According to DFT (r2SCAN), tetragonal F2 Mg1 P2 Sr2 Zn1 (#115) (1 + 1 superlattice) has a mean atomic volume of 18.9 Å^3/atom.

According to PET-OMAD-S (machine-learned potential), monoclinic As2 C1 Cs1 K1 (#8) (3 + 3 superlattice) has a mean atomic volume of 35.1 Å^3/atom.

According to PET-OMat-S (machine-learned potential), tetragonal Al1 Nb2 Ru4 Ti1 (#123) (2 + 2 superlattice) has a mean atomic volume of 15.1 Å^3/atom.

According to MACE-MPA-0 (machine-learned potential), LiNbFeSn (F-43m) has a mean atomic volume of 14.2 Å^3/atom.

At the DFT (PBEsol) level, monoclinic Cr1 Mn1 Re1 Ta4 W1 (#6) (2 + 2 superlattice) shows a mean atomic volume of 15.2 Å^3/atom.

According to r2SCAN+D3(BJ), Zr2MoWSe8 (Pm) (2 + 2 superlattice) has a mean atomic volume of 22.4 Å^3/atom.

According to MACE-MPA-0 (machine-learned potential), CsCl-type RhIn has a mean atomic volume of 17.0 Å^3/atom. When it is measured, the volume is 16.32 Å³/atom (diffraction).

According to DFT (PBEsol), orthorhombic Au1 Cs1 Te1 (#63) has a mean atomic volume of 41.5 Å^3/atom. In experiments on Au1 Cs1 Te1 (Pmma), the volume is 39.55 Å³/atom (diffraction).

According to vdW-DF3-opt1, cubic perovskite calcium zirconate has a mean atomic volume of 13.8 Å^3/atom. As measured, CaZrO3 (Pm-3m) has a volume of 12.99 Å³/atom (diffraction).

According to hybrid DFT (HSE06), wurtzite magnesium sulfide (#186) has a mean atomic volume of 22.7 Å^3/atom. Experiment gives MgS (Fm-3m) a volume of 17.61 Å³/atom (diffraction).

At the PET-OMat-S (machine-learned potential) level, cubic Rh3 Ti1 (#221) shows a mean atomic volume of 14.2 Å^3/atom. Experimentally, Rh3 Ti1 (Pm-3m) has a volume of 13.96 Å³/atom (diffraction).

According to DFT (PBEsol), L12 TiCo3 (#221) has a mean atomic volume of 11.2 Å^3/atom. As measured, it has a volume of 11.80 Å³/atom (diffraction).

At the hybrid DFT (HSE06) level, hexagonal C1 Hf1 Se1 Zr1 (#187) shows a mean atomic volume of 16.0 Å^3/atom.

According to WC, rhombohedral cesium cyanide (#160) has a mean atomic volume of 24.1 Å^3/atom.

At the PET-MAD-S 1.6 (machine-learned potential) level, trigonal Al1 Ga1 N2 (#156) (3 + 3 superlattice) shows a mean atomic volume of 10.9 Å^3/atom.

At the DFT (PBEsol) level, TiGeO4 (P21) (2 + 2 superlattice) shows a mean atomic volume of 18.6 Å^3/atom.

At the MACE-MPA-0 (machine-learned potential) level, Bi2TaNbO8 (P2) (1 + 1 superlattice) shows a mean atomic volume of 13.9 Å^3/atom.

According to PBEsol+D3(BJ), orthorhombic Ag4 Ba1 Ca1 (#47) (1 + 1 superlattice) (remark: doubtful: it relaxed to a cell whose proportions differ from the given one's by over 8%) has a mean atomic volume of 23.3 Å^3/atom.

According to DFT (r2SCAN), tetragonal Co1 In1 Sn1 (#127) (1 + 1 superlattice) has a mean atomic volume of 18.4 Å^3/atom.

At the DFT (PBEsol) level, 2H-copper aluminum oxide (#194) shows a mean atomic volume of 9.9 Å^3/atom. In experiments on it, the volume is 9.99 Å³/atom (diffraction).

According to hybrid DFT (HSE06), monoclinic Ge1 Mo2 Nb1 Si1 Zr1 (#4) (2 + 2 superlattice) has a mean atomic volume of 16.3 Å^3/atom.

According to DFT (r2SCAN), rhombohedral Cd3 Co2 Mg4 Zn3 (#166) (1 + 1 superlattice) (remark: doubtful) has a mean atomic volume of 17.7 Å^3/atom.

At the DFT (r2SCAN) level, TaW3 (Immm) shows a mean atomic volume of 16.4 Å^3/atom.

According to hybrid DFT (HSE06), orthorhombic Al1 In1 Se2 (#47) (3 + 3 superlattice) has a mean atomic volume of 24.0 Å^3/atom.